DFT results

| formula | symmetry | case | expt. | functional | remark | result |
|---|---|---|---|---|---|---|
| Ta5Mo | No. 2 | - | - | HISS | - | mean density of states in a window of roughly ±0.4 eV centred on EF 0.808 states/eV per atom |
| Pb3Hf2O7 | No. 139 | - | - | MGGAC | - | CBM effective mass 0.41 m₀ |
| RbLiSe | No. 129 | using the KLiSe cell parameters | - | GW (G0W0@PBE) | - | calculated Eg 4.3 eV |
| YRhH6 | No. 166 | - | - | PBEsol | without LO-TO splitting | highest Γ-point phonon frequency 2001 cm-1 |
| Sc3Co2PdAg3Zn3 | Imm2 | - | - | HSE06 | - | calculated Eg 0.0 eV |
| trigonal barium disilicide | - | - | density 4.26 g/cm³ (high-pressure form, EuGe2 type), a = 4.047, c = 5.33 Å (experimental value quoted from Evers) | PBEsol | - | ρ_calc 4.383 g/cm³; mean nearest-neighbour (NN) spacing 2.696 Å; cell parameter a 4.036 Å; cell parameter along the c axis 5.196 Å; average Ba-site bond length (6 nearest neighbors) 3.269 Å |
| Rb2HOBr | No. 11 | - | - | r2SCAN+D3(BJ)-ATM | - | εs 6 |
| Cs2KYNb2O8 | No. 156 | - | - | PBEsol | - | Hill shear modulus 24.30 GPa; E_Hill 61.34 GPa; maximum zone-centre phonon frequency ω_max of the modelled cell 879.0 cm-1; Poisson's ratio (Hill) 0.262; longitudinal sound speed in the polycrystalline material 4.149 km s⁻¹; polycrystalline transverse sound velocity 2.355 km s⁻¹ |
| CaAgBiO4 | I-4 | - | - | MACE-MPA-0 (machine-learned potential) | - | enthalpy of formation -1.3 eV atom⁻¹ |
| TaPd2Ni | P4/mmm | -2.4% biaxial strain in the (001) plane | - | PBEsol | without LO-TO splitting | highest Γ-point phonon frequency 252 cm-1 |
| Cr2Mn | No. 63 | (010) in-plane biaxial strain of -1.6% | - | r2SCAN | without LO-TO splitting | highest Γ-point phonon frequency 341 cm-1 |
| CaSn2Se3 | No. 164 | - | - | LDA | - | enthalpy of formation -1.0 eV atom⁻¹ |
| ordered Mg0.75Cd0.25O | No. 166 | - | - | r2SCAN | - | enthalpy of formation -2.5 eV atom⁻¹ |
| BaSrPtBr | No. 11 | - | - | optB86b-vdW | doubtful: it includes the strain energy of another functional's geometry | enthalpy of formation -1.4 eV atom⁻¹ |
| LiAgGa2Se3Te | No. 1 | using the LiAgAl2Se3Te cell parameters | - | r2SCAN | - | softest optical mode frequency at q = 0 (negative if unstable) 41.51 cm-1; mean high-frequency relative permittivity 6.808; isotropically averaged refractive index n(λ → ∞) 2.609 |
| Nb5Fe | No. 123 | - | - | r2SCAN | - | cell volume per atom 17 Å³/atom |